DFT results

With vdW-DF-cx, we obtain for Sm$_{2}$(OH)$_{3}$F$_{3}$ (Pm, no. 6) (remark: 4f levels left out) a calculated bandgap of 5.33 eV.
Calculations on Be$_{2}$H(NH$_{2}$)Br$_{2}$ (C2, no. 5) with hybrid DFT (HSE06) yield a calculated bandgap of 6.42 eV.
Calculations on Sr$_{2}$PuRuO$_{6}$ (I4/m, no. 87) with hybrid DFT (HSE06) yield a calculated bandgap of 1.51 eV.
With r2SCAN+rVV10, we obtain for CeBiNSe$_{2}$ (P4/nmm, no. 129) a calculated bandgap of 0.67 eV.
Calculations on RbBaPt$_{4}$ (Cmmm, no. 65) with DFT (r2SCAN) yield a calculated bandgap of 0.00 eV.
Calculations on Li$_{2}$ThTeO$_{6}$ (P4$_{2}$/m, no. 84) with hybrid DFT (HSE06) yield a calculated bandgap of 5.13 eV.
Calculations on Th$_{3}$Pt$_{3}$Bi$_{4}$ (R3m, no. 160) with hybrid DFT (HSE06) yield a calculated bandgap of 0.24 eV.
Calculations on Mn$_{2}$ZrSe$_{4}$ (Cmmm, no. 65) with r2SCAN+rVV10 yield a calculated bandgap of 0.68 eV.
Calculations on H$_{5}$O$_{2}$I (C2/m, no. 12) with optB86b-vdW yield a calculated bandgap of 3.16 eV.
With DFT (r2SCAN), we obtain for Cs$_{4}$Ag$_{2}$Te$_{3}$ (Fmm2, no. 42) a calculated bandgap of 2.37 eV.
Calculations on MoF$_{3}$ (R-3c, no. 167) with r2SCANh yield a calculated bandgap of 3.74 eV.
With hybrid DFT (HSE06), we obtain for AgAuIn$_{2}$Te$_{4}$ (P-42m, no. 111) a calculated bandgap of 1.21 eV.
As measured, TlCuTe2 (phase not stated) has a band gap of 0.9 eV. With hybrid DFT (HSE06), we obtain for chalcopyrite TlCuTe$_{2}$ a calculated bandgap of 0.00 eV.
With hybrid DFT (HSE06), we obtain for NiW$_{2}$O$_{6}$ (P4$_{2}$/mnm, no. 136) a calculated bandgap of 1.55 eV.
Calculations on CrTaV$_{2}$O$_{6}$ (R3, no. 146) with hybrid DFT (HSE06) yield a calculated bandgap of 1.98 eV.
Experiment gives PtO2 (P-3m1) a band gap of 1.8 eV (nanostructure, quoted from Jin et al.). With DD-r2SCANH with spin-orbit coupling, we obtain for β-PtO$_{2}$ a calculated bandgap of 1.46 eV.